Calculated properties

Within DFT (LDA), B2 Cr1 W1 in #38 is found to have a unit-cell parameter a of 2.974 Å, a unit-cell parameter b of 3.029 Å, a c of 8.111 Å, a density of 11.70 g/cm³, a mean distance to the closest neighbouring atom of 2.009 Å and a minimum first-shell coordination distance d_min of B of 1.789 Å.
TiTaC2 in R-3m was studied in DFT-PBEsol, where its unit-cell parameter a equals 3.097 Å, its c equals 15.11 Å, its density equals 10.03 g/cm³, its mean distance to the closest neighbouring atom equals 2.181 Å, its minimum first-shell coordination distance d_min of Ta equals 2.201 Å and its distance from Ta to its farthest first-shell neighbor equals 2.201 Å.
Within DFT-PBEsol, Co3 Cu3 Pt2 in #115 is found to have a unit-cell parameter a of 3.642 Å, a c of 7.272 Å, a density of 13.04 g/cm³, a mean distance to the closest neighbouring atom of 2.556 Å, a minimum first-shell coordination distance d_min of Pt of 2.542 Å and a distance from Pt to its farthest first-shell neighbor of 2.605 Å.
Within DFT (r2SCAN), B1 P2 Sc1 in #164 is found to have a unit-cell parameter a of 3.295 Å, a c of 12.87 Å, a density of 3.230 g/cm³ and a mean distance to the closest neighbouring atom of 2.255 Å.
CdC6 in P6/mmm (at 1.5 GPa) was studied in DFT-PBE, where its unit-cell parameter a equals 4.261 Å, its c equals 6.870 Å, its density equals 2.836 g/cm³, its mean distance to the closest neighbouring atom equals 1.746 Å and its ΔV/V_0 equals -18.21 %.
Within DFT-PBE, Mo1 Nb2 O8 W1 in #12 (under biaxial strain of +1.6% in the (100) plane) is found to have a unit-cell parameter a of 9.745 Å, a unit-cell parameter b of 5.738 Å, a c of 5.052 Å, a density of 6.979 g/cm³, a mean distance to the closest neighbouring atom of 2.014 Å and a minimum first-shell coordination distance d_min of Mo of 2.014 Å.
Ta1 W1 in #65 was studied in DFT-PBEsol, where its unit-cell parameter a equals 3.206 Å, its unit-cell parameter b equals 4.573 Å, its c equals 4.508 Å, its density equals 18.33 g/cm³, its mean distance to the closest neighbouring atom equals 2.766 Å and its minimum first-shell coordination distance d_min of Ta equals 2.766 Å.
Within DFT-PBEsol, TaCrMo2N4 in P-6m2 (-0.75% uniaxial strain along [11-20]) is found to have a unit-cell parameter a of 2.820 Å, a c of 11.12 Å, a density of 10.48 g/cm³, a mean distance to the closest neighbouring atom of 2.119 Å, a minimum first-shell coordination distance d_min of Ta of 2.164 Å and a distance from Ta to its farthest first-shell neighbor of 2.169 Å.
Al2 C4 Mo3 Ti3 in #156 (external pressure of 10 GPa) was studied in DFT (r2SCAN), where its unit-cell parameter a equals 2.988 Å, its c equals 18.37 Å, its density equals 6.238 g/cm³, its mean distance to the closest neighbouring atom equals 2.193 Å, its minimum first-shell coordination distance d_min of C equals 2.051 Å and its distance from C to its farthest first-shell neighbor equals 2.193 Å.
Within r2SCAN+D3(BJ), Pt3 S1 Se7 Ti1 in #6 (external pressure of 4 GPa) is found to have a unit-cell parameter a of 6.222 Å, a unit-cell parameter b of 3.630 Å, a c of 10.35 Å, a density of 8.656 g/cm³, a mean distance to the closest neighbouring atom of 2.454 Å and a minimum first-shell coordination distance d_min of Se of 2.472 Å.
Al2 C4 Mo3 Nb3 in #164 (-1% [11-20] uniaxial strain) was studied in DFT-PBE, where its unit-cell parameter a equals 3.079 Å, its c equals 18.97 Å, its density equals 7.174 g/cm³, its mean distance to the closest neighbouring atom equals 2.257 Å, its minimum first-shell coordination distance d_min of Al equals 2.801 Å and its distance from Al to its farthest first-shell neighbor equals 3.079 Å.
Within PBE+D3(BJ), B5 Ga1 N3 P3 in #38 (external pressure of 1 GPa) is found to have a unit-cell parameter a of 6.500 Å, a unit-cell parameter b of 8.961 Å, a c of 5.183 Å, a density of 2.846 g/cm³, a mean distance to the closest neighbouring atom of 1.616 Å and a minimum first-shell coordination distance d_min of P of 1.755 Å.
Within PBE+U, Fe3 Li1 O6 Sr2 in #69 is found to have a unit-cell parameter a of 8.395 Å, a unit-cell parameter b of 11.42 Å and a c of 13.93 Å.
Within PBE+D3(BJ), S2 Ti1 in #164 (under biaxial strain of +1.5% in the (0001) plane) is found to have a unit-cell parameter a of 3.407 Å, a c of 5.478 Å, a density of 3.376 g/cm³, a mean distance to the closest neighbouring atom of 2.420 Å, a minimum first-shell coordination distance d_min of S of 2.420 Å and a distance from S to its farthest first-shell neighbor of 2.420 Å. In the lab, unstrained S2 Ti1 (C6, P-3m1) shows a density of 3.27 g/cm³. In the lab, unstrained S2 Ti1 (CdI2 type, P-3m1) shows a = 3.4, c = 5.69 Å.
alpha-quartz BeF2 in #152 was studied in DFT-PBEsol, where its unit-cell parameter a equals 4.744 Å, its c equals 5.196 Å, its density equals 2.313 g/cm³, its mean distance to the closest neighbouring atom equals 1.552 Å and its closest interatomic contact involving beryllium equals 1.552 Å. Experiment gives it a = 4.75, c = 5.188 Å (quartz type). Experiment gives BeF2 (amorphous, glass) a density of 1.99 g/cm³.
Within DFT-PBE, Sb2FeGaO6 in R3 (-4.5% biaxial strain in the (0001) plane) is found to have a unit-cell parameter a of 5.398 Å, a c of 14.66 Å, a density of 6.264 g/cm³, a mean distance to the closest neighbouring atom of 1.946 Å, a minimum first-shell coordination distance d_min of O of 1.906 Å and a distance from O to its farthest first-shell neighbor of 2.197 Å.
Within DFT-PBEsol, Hf1 O8 Ti2 V1 in #65 (+0.8% [100] uniaxial strain) is found to have a unit-cell parameter a of 6.590 Å, a unit-cell parameter b of 6.562 Å, a c of 5.956 Å, a density of 5.844 g/cm³, a mean distance to the closest neighbouring atom of 1.942 Å and a minimum first-shell coordination distance d_min of O of 1.904 Å.
Within PBE+U, C7 Eu2 Gd1 V1 in #63 is found to have a unit-cell parameter a of 3.708 Å, a unit-cell parameter b of 13.10 Å and a c of 12.75 Å.
Li7 Mg1 in #187 was studied in DFT-PBEsol, where its unit-cell parameter a equals 6.075 Å.
Within DFT (r2SCAN), C2 Ge1 Si2 Sn1 in #44 (under biaxial strain of +0.75% in the (010) plane) is found to have a unit-cell parameter a of 3.137 Å, a unit-cell parameter b of 11.41 Å, a c of 5.011 Å, a density of 5.029 g/cm³, a mean distance to the closest neighbouring atom of 2.050 Å and a minimum first-shell coordination distance d_min of Sn of 2.398 Å.
Within DFT-PBEsol, Br3 Cl3 Cs2 Sn2 in #99 (under biaxial strain of +1.6% in the (110) plane) is found to have a unit-cell parameter a of 5.663 Å, a c of 11.55 Å, a density of 3.811 g/cm³, a mean distance to the closest neighbouring atom of 2.988 Å, a minimum first-shell coordination distance d_min of Cl of 2.684 Å and a distance from Cl to its farthest first-shell neighbor of 2.882 Å.
antiperovskite Co3InN (-1% [111] uniaxial strain) was studied in DFT-PBE, where its unit-cell parameter a equals 3.848 Å, its density equals 8.908 g/cm³, its mean distance to the closest neighbouring atom equals 2.081 Å, its minimum first-shell coordination distance d_min of N equals 1.924 Å, its distance from N to its farthest first-shell neighbor equals 1.924 Å and its average lateral strain equals 0.310 %. As measured, unstrained Co3InN (Pm-3m) has a = 3.854 Å (powder diffraction).
Within DFT-PBE, PbGe2Te3 in P-3m1 (+1% biaxial strain in the (0001) plane) is found to have a unit-cell parameter a of 4.397 Å, a c of 10.74 Å, a density of 6.789 g/cm³, a mean distance to the closest neighbouring atom of 3.069 Å, a minimum first-shell coordination distance d_min of Ge of 3.029 Å and a distance from Ge to its farthest first-shell neighbor of 3.039 Å.
Ga9 Ho2 Mn1 Ru4 in #139 was studied in DFT-PBE, where its unit-cell parameter a equals 6.186 Å and its c equals 13.35 Å.
ordered ZnSe0.5S0.5 in #156 (+2% [11-20] uniaxial strain) was studied in DFT-PBEsol, where its unit-cell parameter a equals 3.875 Å, its c equals 12.70 Å, its density equals 4.796 g/cm³, its mean distance to the closest neighbouring atom equals 2.361 Å, its minimum first-shell coordination distance d_min of Zn equals 2.321 Å and its distance from Zn to its farthest first-shell neighbor equals 2.447 Å.
Within DFT-PBEsol, SnGe2SeTe2 in P3m1 (+1.5% biaxial strain in the (0001) plane) is found to have a unit-cell parameter a of 4.234 Å, a c of 10.27 Å, a density of 6.231 g/cm³, a mean distance to the closest neighbouring atom of 2.861 Å, a minimum first-shell coordination distance d_min of Te of 2.863 Å and a distance from Te to its farthest first-shell neighbor of 3.106 Å.
Within DFT-PBE, ordered Hf0.75Ti0.25O2 in #21 (under biaxial strain of +1% in the (001) plane) is found to have a unit-cell parameter a of 5.643 Å, a unit-cell parameter b of 10.50 Å, a c of 5.526 Å, a density of 7.214 g/cm³, a mean distance to the closest neighbouring atom of 2.019 Å and a minimum first-shell coordination distance d_min of Ti of 1.975 Å.
Co1 Eu1 Fe12 in #226 was studied in PBE+U, where its unit-cell parameter a equals 11.54 Å.
O4 Sc1 Ta1 in #36 was studied in DFT-PBEsol, where its unit-cell parameter a equals 3.717 Å, its unit-cell parameter b equals 15.70 Å, its c equals 5.194 Å, its density equals 6.352 g/cm³, its mean distance to the closest neighbouring atom equals 1.955 Å and its minimum first-shell coordination distance d_min of O equals 1.841 Å.
Pb2SnHgTe4 in P4/mmm (+4.5% biaxial strain in the (110) plane) was studied in DFT-PBEsol, where its unit-cell parameter a equals 4.509 Å, its c equals 13.28 Å, its density equals 7.665 g/cm³, its mean distance to the closest neighbouring atom equals 3.098 Å, its minimum first-shell coordination distance d_min of Hg equals 3.094 Å and its distance from Hg to its farthest first-shell neighbor equals 3.482 Å.
Within DFT-PBEsol, Al4 Ni3 Pt1 in #65 is found to have a unit-cell parameter a of 5.824 Å, a unit-cell parameter b of 11.57 Å, a c of 2.945 Å, a density of 8.019 g/cm³ and a mean distance to the closest neighbouring atom of 2.504 Å.
Within DFT-PBEsol, ordered Hf0.25Zr0.75Si in #6 is found to have a unit-cell parameter a of 5.260 Å, a unit-cell parameter b of 3.767 Å, a c of 6.915 Å, a density of 6.840 g/cm³, a mean distance to the closest neighbouring atom of 2.582 Å and a conventional unit cell angle β of 90.09 deg.